Computed values

Crystal, Symmetry, Case, Theory, Remark, Result, measured
TiCuPt, No. 216, -, DFT (PBE), -, density of states N(E) averaged over approximately E_F ± 0.2 eV 1.254 states/eV per atom; mean magnitude of the group velocity on the Fermi surface 2.875 10⁵ m/s; spin polarization around the Fermi energy 17.23 %; max. atomic spin moment m_s 0.508 μB, -
AlGa2As3, No. 44, -, PET-OMAD-S (machine-learned potential), without LO-TO splitting, highest optical phonon frequency at Γ 347 cm-1, -
NbZrN2, P4/mmm, -, optB86b-vdW, "doubtful: the k-mesh, or the interpolation on it, may be too coarse", density of states N(E) averaged over approximately E_F ± 0.2 eV 0.453 states/eV per atom; mean magnitude of the group velocity on the Fermi surface 8.047 10⁵ m/s, -
B3P2N, -, two-dimensional crystal, HSE06@PBE, -, electron affinity (EA) 3.12 eV, -
SeS, No. 3, under 4.5 GPa pressure, DFT (PBE), -, calculated smallest direct gap 0.386 eV, -
LaYO3, P3m1, +2% uniaxial strain along [0001], MACE-MPA-0 (machine-learned potential), -, strain energy per atom 1.859 meV/atom; uniaxial normal stress (compression negative) 1.993 GPa, -
RuNi3GeSi3, R3, -, DFT-LDA, -, ΔH_f -0.52 eV/atom, -
ZrHfCa2O6, No. 225, -, SCAN, doubtful: it includes the strain energy of another functional's geometry, ΔH_f -3.55 eV/atom, -
rock-salt ZrN, No. 225, -, DFT (PBEsol), -, average volume per atom 11.8 Å³ per atom, volume 11.99 Å³/atom (diffraction)
CdMnTe2, No. 160, -, PET-OMat-S (machine-learned potential), not the ground state, average volume per atom 34.1 Å³ per atom, -
Sc4O4TeSe, Cmmm, -, r2SCAN meta-GGA, -, average volume per atom 15.6 Å³ per atom, -
HgZnSTe, No. 160, -, PET-OMAD-S (machine-learned potential), -, average volume per atom 26.5 Å³ per atom, -